We ran PW91 on cubic barium difluoride (Fm$\bar{3}$m) (ε$_{biax}$ = -2% in the (110) plane) (remark: without LO-TO splitting) and found that its top zone-centre optical mode is 252 cm-1. As measured, unstrained BaF2 (fluorite, Fm-3m) has a highest zone-centre phonon of 240.9 cm⁻¹ (single crystal, 300 K, Raman spectroscopy). When SrAl2ZrO6 (I-42m) is calculated with MACE-MPA-0+D3(BJ) (machine-learned potential) (remark: without LO-TO splitting), the top zone-centre optical mode is 754 cm-1. We ran PBEsol on ZrAg (P4/nmm) (on the lattice of TiAg) (remark: without LO-TO splitting) and found that its top zone-centre optical mode is 264 cm-1. We ran MACE-MPA-0 (machine-learned potential) on W$_4$C$_3$ (R$\bar{3}$m) (remark: without LO-TO splitting) and found that its top zone-centre optical mode is 506 cm-1. When AlNi$_2$Co (R3m) is calculated with PET-OMat-S (machine-learned potential) (remark: without LO-TO splitting), the top zone-centre optical mode is 357 cm-1. We ran MACE-MPA-0 (machine-learned potential) on trigonal CaHgZn2S4 (P3m1, no. 156) (remark: without LO-TO splitting) and found that its top zone-centre optical mode is 338 cm-1. When Ge$_7$C (P$\bar{4}$3m) is calculated with PBEsol (remark: without LO-TO splitting), the top zone-centre optical mode is 489 cm-1. When NiCoAs$_2$ (P$\bar{3}$m1) (uniaxially strained by -0.8% along [11$\bar{2}$0]) is calculated with PET-MAD-S 1.6 (machine-learned potential) (remark: without LO-TO splitting), the top zone-centre optical mode is 308 cm-1.